rVV10 gives CaB3O3(OH)5·4H2O (P21/c) a lattice parameter along the a axis of 8.384 angstrom, a b lattice parameter of 11.423 angstrom, a lattice constant c of 10.932 angstrom and a β of 113.27 °. In the lab, ZnTm2S4 (Pnma) shows a = 13.308, b = 7.769, c = 6.285 Å (diffraction, on the paper's own axes). HSE06+D3 gives olivine-type ZnTm2S4 a lattice parameter along the a axis of 13.130 angstrom, a b lattice parameter of 7.657 angstrom and a lattice constant c of 6.211 angstrom. When YS (Fm-3m) is measured, the longitudinal speed of sound is 5.794 km/s (single crystal, isotropic average of ultrasonic single-crystal elastic constants), the transverse speed of sound is 3.18 km/s (from the elastic constants, on a single crystal) and the Debye temperature is 370 K (from elastic constants, calculated from measured sound velocities, sound velocity). RPBE predicts that rock-salt YS (Fm-3m) has a longitudinal sound speed of 5.52 km s⁻¹, a transverse sound speed cT of 2.95 km s⁻¹ and a θ_Debye of 333 K. optB86b-vdW gives scheelite-type GdLiF4 a magnetic moment per atom of 1.17 μB/atom. In experiments on InCsCl3 (I4/m), the optical gap is 2.9 eV (charge-ordered distorted double perovskite, 300 K, optical absorbance in diamond anvil cell). an optimally tuned hybrid with spin-orbit coupling predicts that tetragonal InCsCl3 (No. 87) (at the r2SCAN+rVV10 geometry) has a calculated bandgap energy of 3.67 eV. Experiment gives KAl3S2O14H6 (R-3m) a = 6.982, c = 17.32 Å (alunite). DFT (LDA) predicts that alunite (KAl3S2O14H6) has a lattice parameter along the a axis of 6.911 angstrom and a lattice constant c of 16.598 angstrom. BLYP predicts that A15 V3Ga (Pm-3n) has a magnetic moment per atom of 0.12 μB/atom. In the lab, BiAgCs2Br6 (Fm-3m) shows a C44 of 8.56 GPa (single crystal, inelastic X-ray scattering). r2SCANh gives cubic BiAgCs2Br6 (No. 225) a stiffness matrix element C33 of 41.6 GPa, a stiffness matrix element C44 of 8.0 GPa and a stiffness matrix element C66 of 8.0 GPa. Experimentally, YB2 (P6/mmm) has a = 3.304, c = 3.843 Å (polycrystal, X-ray diffraction). HSE06+D3 predicts that AlB2-type YB2 has a lattice parameter along the a axis of 3.252 angstrom and a lattice constant c of 3.808 angstrom. Measurements on SnCaO3 (Pnma) find a = 3.93 Å (perovskite, cubic or pseudocubic cell, on the paper's own axes). AM05 gives orthorhombic SnCaO3 (No. 62) a lattice parameter along the a axis of 5.691 angstrom, a b lattice parameter of 7.898 angstrom and a lattice constant c of 5.512 angstrom. optB88-vdW gives monoclinic Li2WO6Te (No. 14) a lattice parameter along the a axis of 5.397 angstrom, a b lattice parameter of 13.041 angstrom, a lattice constant c of 8.528 angstrom and a β of 125.18 °. Measurements on AgI (P63mc) find a formation enthalpy of -14.91 kcal/mol (iodargyrite, 298 K). vdW-DF-cx gives beta-AgI (P63mc) a formation enthalpy of -0.14 eV per atom. hybrid DFT (HSE06) gives Cr2GaC (P63/mmc) a formation enthalpy of 0.02 eV per atom. vdW-DF3-opt2 gives triclinic Rb2In2Te6O16 (No. 2) a lattice parameter along the a axis of 5.782 angstrom, a b lattice parameter of 7.557 angstrom, a lattice constant c of 11.106 angstrom, an α of 79.88 °, a β of 89.26 ° and a γ of 69.65 °. r2SCAN+rVV10 gives skutterudite RhSb3 an atomisation energy per atom of 3.99 eV per atom. Measurements on SrCO3 (Pnma) find a volume of 12.84 Å³/atom (diffraction). DFT (r2SCAN) predicts that strontianite (SrCO3) has a volume of 12.9 Å3/atom.